Crystal  Space group  Case  Functional  Remark  Result  measured
LaZnSbS  #166  Ca_La defect, 1 of 8 replaced  hybrid DFT (HSE06)  -  computed max. energy gap near EF 0.277 eV; computed HOMO-LUMO gap 0.000 eV  -
sodalite-type Cd4Al6O12S  -  neutral Cd_Al defect, 46-atom simulation cell  hybrid DFT (HSE06)  -  computed max. energy gap near EF 2.957 eV; computed HOMO-LUMO gap 0.875 eV; net spin magnetization integrated over the cell 1 μ_B; largest atomic spin magnetic moment 0.178 μ_B  -
In5P3AsSb  #8  -  hybrid DFT (HSE06)  -  computed max. energy gap near EF 0.591 eV; computed HOMO-LUMO gap 0.591 eV  -
Al3NPAs  #1  O_N defect (site 2 of 2), 1 of 4 replaced  hybrid DFT (HSE06)  -  computed max. energy gap near EF 0.573 eV; computed HOMO-LUMO gap 0.000 eV  -
Li2CuO2  C2/m  S substituting for O, 1 in 12  optPBE-vdW  doubtful: the moment doesn't fit the electron count, so bands are partly filled on this k-mesh  computed max. energy gap near EF 1.602 eV; computed HOMO-LUMO gap 0.000 eV  -
Na3Mg2BiO6  #12  -  hybrid DFT (HSE06)  doubtful  computed max. energy gap near EF 3.572 eV  -
Ba2Bi2O2Te3  C2/m  neutral Te interstitial, 27-atom cell  hybrid DFT (HSE06)  -  computed max. energy gap near EF 0.986 eV; computed HOMO-LUMO gap 0.986 eV  -
PbSnS2  C2/m  neutral S vacancy (site 4 of 4), 48-atom cell  DFT (r2SCAN)  -  computed max. energy gap near EF 0.346 eV; computed HOMO-LUMO gap 0.000 eV  undoped PbSnS2 (Pnma): optical gap 1.05 eV
Y3AlO6  #148  -  DFT-PBEsol  -  computed max. energy gap near EF 4.719 eV; computed HOMO-LUMO gap 4.719 eV  -
HfTi3Si2C6  #156  Zr_Hf defect, 1 of 4 replaced  r2SCAN+D3(BJ)-ATM  -  computed max. energy gap near EF 1.057 eV; computed HOMO-LUMO gap 1.057 eV  -
Ag2GeS3  Cm  -  hybrid DFT (HSE06)  -  computed max. energy gap near EF 1.703 eV; computed HOMO-LUMO gap 1.703 eV  Ag2GeS3 (Cmc21): band gap 1.98 eV (optical absorption edge)
Hf2ZrTi2S10  #156  -  B1WC  -  computed max. energy gap near EF 1.143 eV; computed HOMO-LUMO gap 1.143 eV  -
PMCA Cu2ZnSnS4  -  -  LAK  -  computed max. energy gap near EF 0.411 eV; computed HOMO-LUMO gap 0.411 eV  -
HgGa4P4Se  Cm  Sn substituting for P (site 1 of 4), 1 in 12  SG4  -  computed max. energy gap near EF 0.402 eV; computed HOMO-LUMO gap 0.000 eV  -
β-NaFeO2-type MgSiN2  -  Mo_Mg defect, 1 of 8 replaced  hybrid DFT (HSE06)  -  computed max. energy gap near EF 1.958 eV; computed HOMO-LUMO gap 1.867 eV; net spin magnetization integrated over the cell 2 μ_B; largest atomic spin magnetic moment 1.148 μ_B  undoped MgSiN2 (Pna21): band gap 5.6 eV (X-ray emission and absorption)
ordered In0.375Ga0.625P  #42  Zn_Ga defect (site 1 of 4), 1 of 10 replaced  DFT (LDA)  -  computed max. energy gap near EF 0.921 eV; computed HOMO-LUMO gap 0.000 eV  -